LaIrGe3(100) surface in I4mm, 4.5 Å film by r²SCAN -> N(E) within ~0.2 eV of EF 0.619 states/eV per atom
In2GaSbAs2 in P3m1, Ge substituting for Ga (next to 3 As and 1 Sb), 1 in 6 by r²SCAN -> unit cell dimension a 4.344 Å, unit-cell edge length c 21.22 Å, mean distance between the dopant and its 4 nearest neighbours 2.665 Å, relative change in volume per atom 0.701 %
α-silicon nitride, oxygen replacing nitrogen (O_N) (site 4 of 4), 1 in 16 by PBEsol -> calculated widest gap in the density of states around EF 4.225 eV, calculated electronic gap between occupied and empty levels 0.000 eV [experiment: undoped Si3N4 (P31c): optical gap 5.6 eV (powder, diffuse reflectance edge)]
RbSn3, (0001) film, about 8 Å thick by PBEsol -> N(E) within ~0.2 eV of EF 0.402 states/eV per atom
CaPd2As2 in I4/mmm by vdW-DF -> N(E) within ~0.2 eV of EF 0.367 states/eV per atom
Hf3TiN2 in Cc, bismuth replacing titanium (Bi_Ti), 1 in 6 by r²SCAN (remark: doubtful: it includes the strain energy of another functional's geometry) -> ΔE_sub 4.04 eV
HZO (HfZrO4) in I41/a, neutral hafnium vacancy (V_Hf), 24-atom cell by r²SCAN -> calculated widest gap in the density of states around EF 3.220 eV, calculated electronic gap between occupied and empty levels 0.709 eV
Zn4S3Te in P3m1 by PBEsol -> formation energy -0.65 eV atom⁻¹
lithium aluminum disulfide (LiAlS2) in P3m1, (11-20) surface plane, 11.3 Å film by revPBE -> ionisation energy 5.99 eV
FeCo2Pt in Pmmm by MACE-MPA-0 (machine-learned potential) -> polycrystalline shear modulus in the Voigt-Reuss-Hill approximation 73.63 GPa, Hill-averaged Young's modulus 195.6 GPa, ν_VRH 0.328, vL (polycrystal) 4.864 km/s, polycrystalline transverse sound velocity 2.461 km/s, θD from elastic constants 353.1 K
BeNi3Al2(010) surface in Cmmm, 12.0 Å film by MACE-MPA-0 (machine-learned potential) -> surface energy γ 1.54 J m⁻²
Ge2STe(010) surface in Cm, 6.0 Å film by HSE06@PBE -> ionisation energy 5.29 eV